Calculated properties

Ir by PBEsol → density of electronic states g(E) within roughly 0.2 eV on either side of the Fermi level 0.895 states/eV per atom, mean Fermi velocity ⟨v<sub>F</sub>⟩ 8.023 10⁵ m/s, unscreened plasma energy averaged over polarisation directions 10.72 eV, direction-averaged ρλ 3.700 10⁻¹⁶ Ω m²; vs lab value: Ir (Fm-3m): product of resistivity and mean free path = 3.8 10⁻¹⁶ Ω m² (film, 295 K, by Fuchs' model, Fuchs-Sondheimer fit of resistivity against thickness)
WMoB (P3m1) by PW91 → density of electronic states g(E) within roughly 0.2 eV on either side of the Fermi level 0.404 states/eV per atom, mean Fermi velocity ⟨v<sub>F</sub>⟩ 5.744 10⁵ m/s